With r2SCAN+rVV10, we obtain for tetragonal ZnInGaSe4 (I-4) an atomic volume of 25 Å^3/atom.
As measured, Ag2HgO2 (P43212) has a volume of 16.05 Å³/atom (diffraction). With r²SCAN, we obtain for tetragonal Ag2HgO2 (P4_32_12) an atomic volume of 16 Å^3/atom.
With r²SCAN, we obtain for MnGa2 (P-1) an atomic volume of 15 Å^3/atom.
With r²SCAN, we obtain for triclinic K2ZnGeH(SH)S3 (P-1) an atomic volume of 22 Å^3/atom.
With HSE, we obtain for Ba3ZrNb2O9 (P-3m1) an atomic volume of 14 Å^3/atom.
With r²SCAN, we obtain for L12 scandium trialuminide (non-spin-polarized) an atomic volume of 17 Å^3/atom.
Calculations on tetragonal Cu2InAlS4 (I-4) with r²SCAN yield an atomic volume of 20 Å^3/atom.
Calculations on YZr3N4 (R-3m) with r²SCAN yield an atomic volume of 13 Å^3/atom.
Experiment gives MgIn2S4 (Fd-3m) a volume of 21.80 Å³/atom (diffraction). With rev-vdW-DF2, we obtain for rhombohedral MgIn2S4 (magnesium indium sulfide) (R-3m) an atomic volume of 24 Å^3/atom.
Calculations on MgCr2Se4 (Fd-3m) with r²SCAN yield an atomic volume of 22 Å^3/atom.
With r2SCAN+rVV10, we obtain for monoclinic Hf4In5Al (C2/m) (non-spin-polarized) an atomic volume of 21 Å^3/atom.
With r²SCAN, we obtain for Ti2Ir6B (Fm-3m) an atomic volume of 14 Å^3/atom.